Calculations on Sr2ZrPbO6 (P4/mmm) with WC (remark: doubtful) yield a mh* (harmonic average over directions) of 1.226 m₀.
With PET-MAD-S 1.6 (machine-learned potential), we obtain for TaW7 (C2/m) (-0.75% biaxial strain in the (001) plane) an average volume per atom of 16 Å³/atom.
Calculations on SnGeSSe3 (Pm) (+0.8% (001) biaxial strain) with PBE+D3(BJ) yield an average volume per atom of 23 Å³/atom.
With HSE06@PBE, we obtain for AlInGa2S6 (R3) (remark: doubtful: the step to a band edge, which was taken from another method's bands, may not hold here) a calculated E_gap of 1.9 eV.
With DFT-LDA, we obtain for MnS (R-3m) (+3.6% biaxial strain in the (0001) plane) a CBM effective mass of 0.85 m₀.
With DFT (PBEsol), we obtain for SrAl2TiO6 (R32) (pressurized to 2.5 GPa) (remark: doubtful) a CBM effective mass of 1.81 m₀.
Calculations on RuMnO4 (Cmmm) with DFT-LDA (remark: doubtful) yield a net magnetization of 0.3 μB per atom.
Calculations on NbMoN2 (P63/mmc) with DFT (PBE) yield an electronic DOS in a window of about ±0.2 eV centered on the Fermi energy of 0.334 states/eV per atom.
Calculations on spinel CdCr2S4 (Fd-3m) (+1% biaxial strain in the (001) plane) with DFT (PBE) (remark: without LO-TO splitting) yield a highest phonon wavenumber at q = 0 (without LO–TO splitting) of 363 cm-1. Experimentally, unstrained CdCr2S4 (cubic spinel, Fd-3m) has a highest zone-centre phonon of 396 cm⁻¹ (single crystal, Raman scattering).
Calculations on ordered MoS1.25Se0.75 (P3m1) with PBE+D3(BJ) yield a calculated E_gap of 0.5 eV.
Calculations on Cu2AlGaSe4 (P-3m1) with DFT (PBE) yield a mh* (harmonic average over directions) of 0.551 m₀, a G_VRH of 15.71 GPa, an aggregate Young's modulus Y (VRH) of 43.04 GPa, a C11 of 72.76 GPa and a C12 of 30.14 GPa.
With DFT (PBE), we obtain for In3GaAl2N6 (P3m1) (+1.6% uniaxial strain parallel to [11-20]) an E(ε) − E(0) of 1.981 meV atom⁻¹ and a uniaxial stress σ (positive in tension) of 2.999 GPa.
Calculations on In3Ga3NAs5 (Pm) (+0.8% uniaxial strain parallel to [001]) with PET-OMat-S (machine-learned potential) yield an E(ε) − E(0) of 0.534 meV atom⁻¹ and a uniaxial stress σ (positive in tension) of 0.872 GPa.
With WC, we obtain for ordered Sn0.25Si0.75O2 (C2/m) (-2% (010) biaxial strain) a calculated E_gap of 3.3 eV.
Calculations on copper gallium disulfide (CuGaS2) (P3m1) with PET-OMAD-S (machine-learned potential) yield an average volume per atom of 18 Å³/atom. When CuGaS2 (I-42d) is measured, the volume is 18.72 Å³/atom (diffraction).
Calculations on ordered Si0.5Ge0.5 (Cm) with HSE06@PBE (remark: doubtful: the step to a band edge, which was taken from another method's bands, may not hold here) yield a calculated E_gap of 0.7 eV. Measurements on Si0.5Ge0.5 (alloy, amorphous) find an optical gap of 1.43 eV (film, hydrogenated a-Si,Ge:H, about 50 at.% Ge, magnetron sputtered, Tauc plot).
With DFT-LDA, we obtain for an isolated sheet of ZIS (ZnIn2S4) (uniaxial strain εxx = +1.5%, x ∥ shortest lattice vector) (remark: doubtful) a workfunction of 6.7 eV.
With MACE-MPA-0 (machine-learned potential), we obtain for NbNiGe2Si2 (F222) a formation energy per atom of -0.1 eV per atom.
With LAK, we obtain for BAl5N6 (R32) (remark: doubtful: it includes the strain energy of another functional's geometry) a formation energy per atom of -1.3 eV per atom.
Calculations on an isolated sheet of In4TeSeS2 (+2% in-plane uniaxial strain perpendicular to the shortest lattice vector, other dimensions fixed) with DFT (PBE) yield a CBM effective mass of 0.20 m₀.
Calculations on TiMo2PtS8 (P3m1) (-2% biaxial strain in the (0001) plane) with optB88-vdW yield a calculated E_gap of 0.0 eV.
With revPBE, we obtain for ordered Ta0.5Nb0.5N (C2/m) (+3% (001) biaxial strain) an electronic DOS in a window of about ±0.2 eV centered on the Fermi energy of 0.188 states/eV per atom.
With DFT (PBEsol), we obtain for CuZn3O4 (C2/m) an electronic DOS in a window of about ±0.2 eV centered on the Fermi energy of 0.387 states/eV per atom and a max. atomic spin moment ms of 0.000 μB.
Calculations on Co2PdNi (P-6m2) with LAK (remark: doubtful: it includes the strain energy of another functional's geometry) yield a formation energy per atom of 0.1 eV per atom.